{"formula": "Pb2ZnSe3", "sg": "P-3m1", "xc": "PBE", "cell volume per atom [A^3/atom]": 26.2}
{"formula": "VW3Ge2Si6", "sg": "Cm", "xc": "PBEsol", "minimum distance from Ge to its nearest neighbors [Å]": 2.589, "maximum first-shell bond length around germanium [Å]": 2.696}
{"formula": "NiAgIn", "sg": "P63/mmc", "xc": "WC", "density of states N(E) averaged over approximately EF ± 0.2 eV [states/eV per atom]": 0.535}
{"formula": "anti-CdCl2-type cesium oxide", "sg": "R-3m", "case": "ε_biax = -2.25% in the (0001) plane", "experiment": "unstrained Cs2O (R-3m): volume = 33.10 Å³/atom (diffraction)", "xc": "r2SCAN", "cell volume per atom [A^3/atom]": 33.6}